Simulation summary

Within r²SCAN+rVV10, the (001) face of RbSiHSe (C2/m) is found to have a surface energy γ of 0.3 J/m^2.
Zn2GeO4 (I-42d) was studied in r²SCAN+U, scaled to measurement, where its Mn²⁺ emission energy (r2SCAN+U) equals 2.40 eV.
Within r2SCAN, Rb2In2HfO6 (C2/m) is found to have a ΔHf of -2.3 eV per atom.
Na3PO4 (P-421c) was studied in r2SCAN, where its volume per atom equals 12 Å³/atom.
BeKP (P4/nmm) was studied in r²SCAN+rVV10, where its density ρ equals 2.28 g/cc, its formation energy with respect to competing phases equals 82 meV per atom and its cohesion energy equals 3.29 eV per atom.
Within r2SCAN, Sc3AlO6 (R-3) is found to have a hole self-trapping energy of 0.47 eV and a single-particle level of the hole polaron measured from the VBM of 1.53 eV.
CsPbBr3 (R-3) was studied in r²SCAN+rVV10, where its ΔHf equals -1.4 eV per atom.
OV⁰ in 3C-SiC with side Ge+Ge+Ge at (−2, −2, 0)% strain was studied in ΔSCF r²SCAN, where its zero-phonon transition energy equals 1.457 eV.
Within r²SCAN+rVV10, alpha-MgCl2 (R-3m) is found to have a ΔHf of -2.2 eV per atom. Experimentally, it has a formation enthalpy of -641.7 kJ/mol, or -2.217 eV/atom (298 K, reviewed thermochemical data).
Mn⁴⁺-activated K2SiF6 under a pressure of 8 GPa was studied in VASP and PySCF (embedded CASSCF), where its ²E energy equals 2.635 eV, its Stokes shift ΔES(⁴T_2) equals 0.354 eV and its emission energy equals 2.408 eV.
Within r²SCAN+rVV10, the (0001) surface of LiZr2Te3 (P63/mmc) is found to have a WF of 2.8 eV.
Within VASP (rev-vdW-DF2), SiO2 with the STF topology at 380 K and 1 bar (5% Cl2 in N2) is found to have a selectivity α of 72.7.